DFT results

Within RPBE, TiRh3 (Pm-3m) is found to have a length of lattice vector a of 3.873 Å. Experiment gives TiRh3 (Pm-3m) a = 3.823 Å (AuCu3 type, alloys with 73 to 80 at.% Rh).

Within r2SCAN meta-GGA, EuZnGeS$_{4}$ (#70) is found to have a magnetic moment per atom of 0.50 μB per atom.

Within DFT (PBE), CrB (Cmcm) is found to have a spin contribution to the Cr magnetic moment of 0.00 μB.

cobalt thiophosphate (#12) was studied in DFT-LDA, where its length of lattice vector a equals 5.719 Å, its b equals 9.857 Å, its length of lattice vector c equals 6.110 Å and its ∠(a, c) equals 107.73 degrees. As measured, it has a = 5.899, b = 10.214, c = 6.666 Å (298 K, synchrotron powder XRD, on the paper's own axes).

Within G0W0@HSE06, chalcopyrite silver aluminum ditelluride (on the r2SCAN+rVV10 structure) is found to have a calculated E$_{gap}$ of 2.49 eV. When AgAlTe2 (I-42d) is measured, the band gap is 2.2 eV (chalcopyrite).

α-divanadium pentoxide (#59) was studied in MS2, where its calculated E$_{gap}$ equals 2.17 eV. Experimentally, it has a band gap of 2.24 eV (single crystal, semiconducting state).

CrVO4-type indium orthovanadate was studied in PBE0, where its B$_{0}$ equals 91 GPa. In the lab, it shows a bulk modulus of 69 GPa (CrVO4-type).

Within DFT (PBEsol), hP12-tungsten diboride (#194) is found to have a c$_{33}$ of 719 GPa, a c$_{44}$ of 241 GPa and a c$_{66}$ of 230 GPa.

anhydrous lithium hydroxide (#129) was studied in BEEF-vdW, with its ensemble's spread, where its formation energy equals -1.58 eV per atom. Experimentally, it has a formation enthalpy of -487.2 kJ/mol (tetragonal, 298 K).

Within HSE06 hybrid DFT, bismuthyl iodate (#29) (on the r2SCAN+rVV10 structure) is found to have a calculated E$_{gap}$ of 3.54 eV. Experimentally, it has an optical gap of 3.13 eV (orthorhombic, powder, 298 K, indirect, UV-vis diffuse reflectance).

PrFe$_{4}$P$_{12}$ (#204) was studied in PBE+D3, where its B$_{0}$ equals 171 GPa.

chalcopyrite manganese germanium diarsenide (on the r2SCAN structure) was studied in G0W0@r²SCAN, where its calculated min. direct gap equals 1.85 eV.